{"formula": "intermetallic CrPt", "sg": "#51", "xc": "PET-OMat-S (machine-learned potential)", "remark": "not the ground state", "bulk modulus B [GPa]": 225}
{"formula": "rubidium cadmium zinc fluoride (Rb2CdZnF6)", "sg": "#225", "xc": "PET-MAD-S 1.6 (machine-learned potential)", "remark": "without LO-TO splitting", "highest-frequency Γ mode without LO–TO splitting [cm^-1]": 507}
{"formula": "barium tin oxide (Ba3SnO5)", "sg": "#215", "case": "fixed Ba3GeO5 cell", "xc": "GGA-PBEsol", "bulk modulus B [GPa]": 97}
{"formula": "gold hydride (AuH)", "sg": "#186", "xc": "GGA-PBEsol", "remark": "doubtful", "⟨dNN⟩ [angstrom]": 1.881}
{"formula": "Ag2GeS2Te", "sg": "#44", "case": "+3% shear deformation between [001] and [100]", "xc": "HSE06 hybrid DFT", "⟨dNN⟩ [angstrom]": 2.386, "shortest Te–X distance (X in the first shell) [angstrom]": 2.648, "longest Te bond length in the first coordination shell [angstrom]": 2.854}
{"formula": "C10H8Br2Cl2N2Pd", "sg": "P-1", "case": "at 2 GPa", "xc": "r²SCAN+D3(BJ)", "longest H bond length in the first coordination shell [angstrom]": 1.081, "ΔV/V0 [%]": -13.20}
{"formula": "AlZnNSe", "sg": "#160", "xc": "HSE06 hybrid DFT", "atomic volume [Å^3/atom]": 15.6}
{"formula": "niobium diarsenide", "sg": "#12", "case": "+2.4% (001) biaxial strain", "xc": "DFT-LDA", "computed energy band gap [eV]": 0.00, "experiment": "unstrained NbAs2 (C2/m): band gap 0 eV (a metal, no gap)"}
{"formula": "ordered VS0.8Se1.2", "sg": "#156", "case": "uniaxial strain ε = -2.4% along [1-100]", "xc": "DFT-LDA", "mean density of states in a window of roughly ±0.4 eV centred on EF [states/eV per atom]": 0.650}
{"formula": "intermetallic LaAgIn5", "sg": "#123", "case": "(001) in-plane biaxial strain of -2.25%, no out-of-plane cell relaxation", "xc": "HSE06 hybrid DFT", "computed energy band gap [eV]": 0.00}
{"formula": "RbHgCO3F", "sg": "P-6m2", "xc": "SevenNet-0 (machine-learned potential)", "modulus of rigidity (Hill average) [GPa]": 14.73, "E_VRH [GPa]": 40.19, "elastic stiffness c11 [GPa]": 74.53, "elastic stiffness c12 [GPa]": 44.96, "elastic stiffness c13 [GPa]": 35.48, "elastic stiffness c33 [GPa]": 66.08}
{"formula": "MgNa2SnS4", "sg": "P-42m", "case": "on the lattice of MgAg2SnS4", "xc": "r2SCAN meta-GGA", "computed lowest direct band-gap energy E_dir [eV]": 2.329}
{"formula": "FeAl", "sg": "Pm-3m", "xc": "GGA-PBEsol", "magnetic moment [Bohr magnetons per atom]": 0.34}
{"formula": "GaAl3As4", "sg": "R3m", "case": "-3% biaxial strain in the (0001) plane, other dimensions held", "xc": "GFN1-xTB (tight binding)", "energy difference ΔE with respect to the unstrained lattice [meV per atom]": 21.21, "mean in-plane stress σ∥ (positive = tensile) [GPa]": -5.491}
{"formula": "Ta3Sn", "sg": "Pm-3n", "case": "+3% uniaxial strain along [111]", "xc": "DFT-LDA", "mean density of states in a window of roughly ±0.2 eV centred on EF [states/eV per atom]": 1.035, "energy difference ΔE with respect to the unstrained lattice [meV per atom]": 2.157, "uniaxial stress (tension positive) [GPa]": 1.623}
{"formula": "MnZnCu2Te4", "sg": "P-42m", "xc": "GGA-PBEsol", "remark": "not the ground state", "atomic volume [Å^3/atom]": 24.3}